Calculated properties

Compound	Space group	Case	Method	Cell volume per atom [Å^3/atom]	lab value
A15 V3Si	Pm-3n	-	MS2	13	volume = 13.15 Å³/atom (diffraction)
PbGe5C6	P3m1	-	DFT (PBEsol)	13	-
AuCuV2O4	P-6m2	at 15 GPa	DFT (PBE)	10	-
rhombohedral Sn2HfSiO8	R3m	-	DFT (r2SCAN)	26	-
orthorhombic LiSb2	Cmcm	-	DFT (PBEsol)	24	-
trigonal Li3Ag3PAs	P3m1	-	MACE-MPA-0 (machine-learned potential)	17	-
monoclinic WGeSi	Cm	+3% uniaxial strain along [010]	DFT (PBEsol)	14	-
monoclinic CrPdOSe	Pm	-	DFT (LDA)	14	-